DFT results

HfZrTaO6 (Cmmm) / r2SCAN / formation energy: -3.36 eV atom⁻¹
ScBiSb2S3Te3 (Pm) / rev-vdW-DF2 / atomic volume: 28.6 A^3/atom
AlRb3F6 (I4/mmm, #139) / vdW-DF-cx (remark: doubtful) / mh* (harmonic average over directions): 6.512 mₑ
Ge5Si4C (Imm2, #44), pressure: 5 GPa / BEEF-vdW / DOS near EF (about ±0.2 eV): 0.047 states/eV per atom
AlNaSiO4 (I-4, #82), I-4 chemical order, 100% hetero-pairs / PBEsol / atomic volume: 13.5 A^3/atom [experimental value: AlNaSiO4 (P32): volume = 13.44 Å³/atom (300 K, diffraction)]
CoFe5MnGe (P2/m, #10), P2/m chemical order, 29% hetero-pairs / PBEsol / computed VBM–CBM gap: 0.00 eV
Rb2TeCl4I2 (I4/m, #87) / PBEsol / ΘD (elastic): 109.5 K
InNaCs2F6 double perovskite / r2SCAN / B0: 40 GPa
PdPu (Pnma, #62) / rVV10 / magnetic moment: 2.80 μB per atom
C6H6 (Pbca, #61), biaxially strained by +0.75% in the (010) plane / r2SCAN+rVV10 / computed Eg (direct): 4.706 eV [experimental value: unstrained C6H6 (Pbca): band gap = 8.0 eV (upper end of the quoted range of measured gaps)]
K2SrPbSi2O7 (P3), on the lattice of K2SrPbGe2O7 / HSE06 / computed Eg (direct): 4.821 eV / optical transition energy (median): 10.72 eV
C15H10O2 (P-1), at 3 GPa / rVV10 / atomic volume: 8.1 A^3/atom [experimental value: C15H10O2 (P-1) at ambient pressure: volume = 9.78 Å³/atom (296 K, diffraction)]